Calculated properties

We ran r²SCAN+D3(BJ) on InGaS2 (R3m) and found that its electron effective mass m* is 0.19 m_0.
We ran PBEsol on PbSnSi4Ge6 (P1) and found that its mean atomic volume is 23.9 Å3/atom.
We ran rSCAN on the (010) surface of WMoSi4 (P21/m) (9.0 Å film) (remark: doubtful: it includes the strain energy of another functional's geometry) and found that its surface energy σ is 2.30 J/m².
We ran PBE on rocksalt ZrN and found that its D(E) averaged from about 0.2 eV below to about 0.2 eV above E_F is 0.338 states/eV per atom and its average Fermi velocity is 10.11 10⁵ m/s.
When a (001) thin film of HfC (approximately 9 Å thick, with Zr on the outermost Hf sites) is calculated with PBE, the D(E) averaged from about 0.2 eV below to about 0.2 eV above E_F is 0.160 states/eV per atom.
We ran PBE on Hf4N3 (Fmmm) and found that its mean atomic volume is 13.3 Å3/atom.
When a neutral vacancy on the molybdenum sublattice (VMo) (site 2 of 2) in Ta2Mo2S7Se (P3m1) (36-site supercell, all Δμ = 0 relative to the elemental phases) is calculated with PET-OMat-S (machine-learned potential) (remark: doubtful: it includes the strain energy of another functional's geometry), the defect formation enthalpy ΔH_f is 5.97 eV.
We ran LDA on PbGeO3 (C2/m) and found that its electron effective mass m* is 0.61 m_0.
Measurements on MgSiO3 (enstatite, Pbca) find a band gap of 8.8 eV (300 K, normal-incidence specular reflectance). When MgSiO3 (C2/m) is calculated with PBEsol, the calculated lowest direct bandgap is 4.602 eV.
When a (001) slab of Nb5Se2S2 (C2/m) (d_slab = 13.8 Å) is calculated with PBEsol, the work function φ is 3.59 eV.
When a (010) slab of ordered Zr1.5Ti0.5N (Amm2) (d_slab = 15.4 Å) is calculated with PET-MAD-S 1.6 (machine-learned potential), the surface energy σ is 2.30 J/m².
We ran PBEsol on In4CuAg (I422) (remark: without LO-TO splitting) and found that its highest optical phonon frequency at Γ is 192 1/cm.
In experiments on Si0.5Ge0.5 (alloy, amorphous), the optical gap is 1.43 eV (film, hydrogenated a-Si,Ge:H, about 50 at.% Ge, magnetron sputtered, Tauc plot). We ran PBE on the (11-20) surface of SiGe (P3m1) (7.9 Å film, hydrogen-capped) and found that its calculated energy gap is 1.25 eV.
We ran PBEsol on a neutral Cu interstitial in RbTiPBr2 (P-6m2) (35-atom cell, from the pure elements) and found that its defect formation enthalpy ΔH_f is -0.34 eV.
We ran PBE on a (001) film of PdAu2 (about 12 Å thick, with Cu for the outermost Au) and found that its work function φ is 4.44 eV.
We ran PBEsol+D3 on an ultrathin sheet of In3Se2S (Cm) (1-layer) and found that its E_vac − E_CBM is 4.57 eV.
We ran PBEsol on neutral interstitial titanium (Ti_{i}) in Ti2TaBa3O9 (P4/mmm) (30-site supercell, all Δμ = 0 relative to the elemental phases) (remark: doubtful: it includes the strain energy of another functional's geometry) and found that its defect formation enthalpy ΔH_f is 4.82 eV.
We ran r²SCAN on the (10-10) surface of Cr2GaC MAX phase (P63/mmc) (12.3 Å film) and found that its net magnetic moment μ is 0.73 μB per atom.
When AlTi3NiCoRh2 (Amm2) is calculated with PET-OMat-S (machine-learned potential), the K_0 is 163 GPa.
When sulfur substituting for nitrogen (SN) (next to 2 Hf and 4 Ti) in ordered Hf0.5Ti0.5N (Pmmm) (+0.5% equibiaxial strain in (100) ∥ cubic {110}, replacing 1 in every 16) is calculated with PET-OMat-S (machine-learned potential), the substitution energy is 2.28 eV.
We ran PBE on a (001) slab of Nb (Im-3m) (d_slab = 13.2 Å) and found that its D(E) averaged from about 0.2 eV below to about 0.2 eV above E_F is 1.099 states/eV per atom.
Measurements on bulk Si (Fd-3m) find a smallest direct gap of 3.29 eV (single crystal, 300 K, low-field Schottky-barrier electroreflectance). We ran r²SCAN on a (10-10) slab of R8 Si (3.4 Å film with H-terminated surfaces) and found that its calculated lowest direct bandgap is 2.972 eV.
When Hf2GeSi3N8 (Cm) is calculated with LDA, the m_h* (harmonic average over directions) is 0.947 m_0.
We ran PBE on ordered Mg0.8Cd0.2O (Immm) and found that its formation energy from the elements is -2.29 eV per atom.
We ran PBEsol on a neutral vacancy on the zinc sublattice (VZn) in ZnBe3O3Se (Pm) (32-site supercell, all Δμ = 0 relative to the elemental phases) and found that its defect formation enthalpy ΔH_f is 0.99 eV.
We ran r²SCAN on TaTiSi4 (F222) and found that its lattice parameter a is 4.787 angstrom, its unit-cell parameter b is 8.299 angstrom and its c-axis length is 8.588 angstrom.
We ran HSE06 on an ultrathin sheet of ordered GaTe0.5S0.5 (remark: doubtful) and found that its E_vac − E_CBM is 3.81 eV.
When Zr substituting for Li in Li (Im-3m) (1 in 54) is calculated with PBEsol, the D(E) averaged from about 0.4 eV below to about 0.4 eV above E_F is 0.537 states/eV per atom.
When a (0001) thin film of Ru (approximately 8 Å thick, with Co on the outermost Ru sites) is calculated with PBEsol, the D(E) averaged from about 0.2 eV below to about 0.2 eV above E_F is 1.359 states/eV per atom, the spin polarisation of the electronic states near the Fermi level is -31.59 % and the max. atomic spin moment m_s is 1.742 μB.
When Pd substituting for Ru in RuCu2Al6 (P-3m1) (1 in 4) is calculated with PBE, the D(E) averaged from about 0.4 eV below to about 0.4 eV above E_F is 0.359 states/eV per atom.
When a (110) slab of cubic GaN (d_slab = 4.9 Å) is calculated with r²SCAN, the surface energy σ is 2.10 J/m².
When the (11-20) surface of ZnSiN2 (P3m1) (10.7 Å film) is calculated with r²SCAN+D3(BJ), the E_vac − E_CBM is 3.76 eV.